DFT results

compound; space group; system; method; atomic volume [Å^3/atom]; measured
InVC2; R3m; +1.5% biaxial strain in the (11-20) plane; PBE; 14.4; -
WS3; P6/mmm; -; PBE; 28.0; -
ordered Al1.5Ga0.5O3; R32; -; PBEsol; 8.9; -
ordered PbSn2S1.5Se1.5; Pm; -0.5% [001] uniaxial strain; PET-OMat-S (machine-learned potential); 27.2; -
cubic TaKO3; -; -; PBEsol; 12.7; volume = 12.69 Å³/atom (298 K, diffraction)
Cd3SSe2; I-4m2; -; optB88-vdW; 28.4; -
GeS2-II; -; -; r²SCAN+D3(BJ); 23.3; volume = 22.88 Å³/atom (diffraction)
Ti5NiBSi2; Amm2; +2% biaxial strain in the (001) plane; WC; 13.9; -
VNb4Ta3N8; Cm; ε_biax = -2.4% in the (001) plane; r²SCAN; 10.2; -
In8Ag3Ni; C2; -0.5% [001] uniaxial strain; PET-OMat-S (machine-learned potential); 22.1; -
GaAlCdS4; I-4; ε_biax = -1% in the (110) plane; MACE-MPA-0 (machine-learned potential); 23.0; -
HfTiMn3Fe; P63/mmc; -; PBE; 13.2; -
Zn5MgO6; P3m1; -; PBE; 12.3; -
Na; Im-3m; -; PBE; 37.8; volume = 37.71 Å³/atom (5 K, diffraction)
TaNb3As2Sb2; Pmm2; -; LDA; 18.8; -
InAuCs2Br6; Fm-3m; -; PBE; 34.9; -